DFT results

compound & symmetry & system & theory & remark & result & measured \\
\hline
HfSi5C4Ge2 & P3m1 & - & LAK & - & heat of formation 0.21 eV/atom & - \\
NbY$_{2}$KO$_{6}$ & C2/m & - & DFT (r2SCAN) & without LO-TO splitting & highest-frequency Γ mode without LO–TO splitting 800 cm-1 & - \\
WTiS$_{2}$Se$_{2}$ & P$\bar{3}$m1 & at 6 GPa & r²SCAN+D3(BJ) & - & lattice constant a 3.303 Å; cell parameter along the c axis 11.26 Å; density ρ 7.087 g/cm³; avg. NN distance r$_{NN}$ 2.449 Å; average W-site bond length (6 nearest neighbors) 2.412 Å & - \\
Heusler InPd$_{2}$Mn & - & - & DFT (PBEsol) & without LO-TO splitting & highest-frequency Γ mode without LO–TO splitting 189 cm-1 & - \\
YCo3B2 & P6/mmm & at 5 GPa & TM & - & atomic volume 10.4 A^3/atom & YCo3B2 (P6/mmm) at ambient pressure: volume = 11.01 Å³/atom (diffraction) \\
Ta$_{3}$S$_{2}$ & I4/mmm & - & HSE06+D3(BJ) & - & VRH shear modulus G 107.7 GPa; Young's modulus E in the Hill approximation 274.2 GPa; elastic constant C$_{11}$ 398.7 GPa; elastic constant C$_{12}$ 156.2 GPa; elastic constant C$_{13}$ 94.78 GPa; elastic constant C$_{33}$ 341.3 GPa & - \\
Al$_{5}$InAsSb$_{5}$ & P3m1 & -1.5% biaxial strain in the (11-20) plane & hybrid DFT (HSE06) & - & out-of-plane strain ε$_{⊥}$ for the (11$\bar{2}$0) orientation 0.973 % & - \\
Al$_{4}$InP$_{4}$N & R3m & - & BEEF-vdW & - & heat of formation -0.46 eV/atom & - \\